Calculated properties

Within LDA, Bi2MnTe4 (space group R-3m, No. 166) (under biaxial strain of +1.5% in the (0001) plane) is found to have a largest spin moment on one atom of 4.636 μB. Experimentally, unstrained Bi2MnTe4 (R-3m) has an ordered moment of 4.04 μB (for Mn, 10 K, neutron powder diffraction).

Within r²SCAN, MnNiO8W2 (space group C2/m, No. 12) is found to have a largest spin moment on one atom of 4.520 μB.

FeO6Pb2Ta (space group Fm-3m, No. 225) (under biaxial strain of +1% in the (111) plane) was studied in WC (remark: doubtful), where its largest spin moment on one atom equals 3.990 μB. As measured, unstrained FeO6Pb2Ta (alloy, R3m) has an ordered moment of 3.08 μB (for Fe, 10 K, neutron powder diffraction).

Cl3I3Ti2 (space group Amm2, No. 38) was studied in rev-vdW-DF2, where its largest spin moment on one atom equals 0.115 μB.

Within GGA-PBE, Mo4Mn2C (space group Fd-3m) is found to have a largest spin moment on one atom of 1.410 μB.

CrO2Pd (space group C2/m, No. 12) (-3% uniaxial strain parallel to [010]) was studied in HSE03, where its largest spin moment on one atom equals 2.321 μB. As measured, unstrained CrO2Pd (delafossite, R-3m) has an ordered moment of 2.2 μB (single crystal, for Cr, 2 K, single-crystal neutron diffraction).

Ba2TiVS6 (space group P-3m1) (+1% biaxial strain in the (0001) plane) was studied in r²SCAN, where its largest spin moment on one atom equals 0.559 μB.

Within GGA-PBEsol, CoGe (space group Pm-3m, No. 221) (ferromagnetic) is found to have a largest spin moment on one atom of 0.842 μB.

A freestanding sheet of vanadium(III) oxide bromide was studied in r²SCAN, where its largest spin moment on one atom equals 1.883 μB.

Within PBE+U, Na6TiCr2F18 (space group P321) is found to have a largest spin moment on one atom of 2.000 μB.

A sheet of CoCl2 (-0.75% uniaxial strain along a shortest lattice vector) was studied in GGA-PBEsol, where its largest spin moment on one atom equals 2.466 μB, its energy relative to the unstrained cell equals 0.053 meV/atom and its uniaxial stress, positive in tension equals -0.053 N/m.

As2FeLiO7 (space group C2, No. 5) (with the lattice vectors of LiScAs2O7) was studied in GGA-PBEsol, where its largest spin moment on one atom equals 4.004 μB. Experiment gives unstrained As2FeLiO7 (C2) an ordered moment of 4.28 μB (for Fe, incommensurate spiral structure, neutron powder diffraction).

Within PBE+U, Fe4O9Sc2 (space group P21/c, No. 14) is found to have a largest spin moment on one atom of 4.250 μB.

Within PBE+U, ClGdO4W (space group C2/m, No. 12) is found to have a largest spin moment on one atom of 6.840 μB.

Cr2Se4Zn (space group Fd-3m, No. 227) was studied in SCAN, where its largest spin moment on one atom equals 2.833 μB. As measured, Cr2Se4Zn (Fd-3m) has an ordered moment of 3.04 μB (for Cr, 1.5 K, powder neutron diffraction).

Within HSE06, NaNdO2 (space group I41/amd, No. 141) is found to have a largest spin moment on one atom of 2.897 μB.

Within r²SCAN, MnAl2O4 spinel (space group Fd-3m) (-2.4% biaxial strain in the (001) plane) is found to have a largest spin moment on one atom of 4.431 μB, an energy relative to the unstrained cell of 9.658 meV/atom and a mean in-plane stress, positive in tension of -6.495 GPa. As measured, unstrained MnAl2O4 (cubic, Fd-3m) has an ordered moment of 3.91 μB (for Mn, 4.2 K).

Ag2F7FeMg (space group Ima2, No. 46) was studied in PBE+U, where its largest spin moment on one atom equals 4.420 μB.

Co3Ge7V9 (space group P-6, No. 174) was studied in GGA-PBE, where its largest spin moment on one atom equals 0.000 μB.

Within SCAN, potassium chromite (space group C2/m, No. 12) (under biaxial strain of +2% in the (100) plane) is found to have a largest spin moment on one atom of 2.812 μB.

AlBa3O6V (space group C2/c, No. 15) was studied in r²SCAN, where its largest spin moment on one atom equals 1.800 μB.

perovskite gadolinium scandium oxide was studied in HSEsol, where its largest spin moment on one atom equals 6.857 μB.

Co4Ge7Hf4 (space group I4/mmm, No. 139) was studied in GGA-PBE, where its largest spin moment on one atom equals 0.000 μB.

Within TPSS, nickelous oxide (space group R-3m, No. 166) is found to have a largest spin moment on one atom of 1.414 μB. Experimentally, it has an ordered moment of 1.8 μB (NaCl type, rhombohedrally distorted, for Ni).